Hg3(AsO4)2 (P21/c): calculated and measured properties

Volume
- calculated, r²SCAN: 14.82 Å³/atom
- calculated, r2SCAN+rVV10: 14.4 Å³/atom
- expt.: 14.58 Å³/atom (298 K, diffraction)

Formation energy
- calculated, r²SCAN: -0.946 eV/atom
- calculated, r2SCAN+rVV10: -0.989 eV/atom
- expt.: -1271 kJ/mol, or -1.0133 eV/atom (formation enthalpy, 298 K)